Calculated properties

NdSbTe [#129] by r2SCAN+rVV10 -> volume 30 Å³ per atom
Ca3WO6 [R3] by GGA-PBEsol -> volume 13 Å³ per atom; vs expt.: Ca3WO6 (P21/c): volume 12.91 Å³/atom (diffraction)
tetragonal platinous oxide by r2SCAN+rVV10 -> volume 13 Å³ per atom; vs expt.: volume 12.34 Å³/atom (diffraction)
ZnCu₂Pt₂ [#139] by r2SCAN meta-GGA -> volume 13 Å³ per atom
SnK₂I₂F₂ [#139] by optB86b-vdW -> volume 29 Å³ per atom
TlCsCl₂ [#6] by r2SCAN meta-GGA -> volume 36 Å³ per atom
InCsCl₃ [#225] by rev-vdW-DF2 -> volume 33 Å³ per atom
Sc₃BN [#44] by r2SCAN meta-GGA -> volume 16 Å³ per atom
Th₂BiO₂ [#139] by r2SCAN meta-GGA -> volume 21 Å³ per atom
InLuRb₂F₆ [#148] by r2SCAN+rVV10 -> volume 20 Å³ per atom
InCl₃O₆ [#155] by r2SCAN meta-GGA -> volume 20 Å³ per atom
Os₂ReNb₃ [#164] by r2SCAN meta-GGA -> volume 16 Å³ per atom
Sn2Nb2O7 [Fd-3m] by r2SCAN meta-GGA -> volume 14 Å³ per atom
Cd₂Zr₃ [#139] by GGA-PBEsol -> volume 21 Å³ per atom
Sn₃Au₂AgSb₃ [#160] by r2SCAN meta-GGA -> volume 25 Å³ per atom
BiNa₂Sb [#225] by r2SCAN meta-GGA -> volume 27 Å³ per atom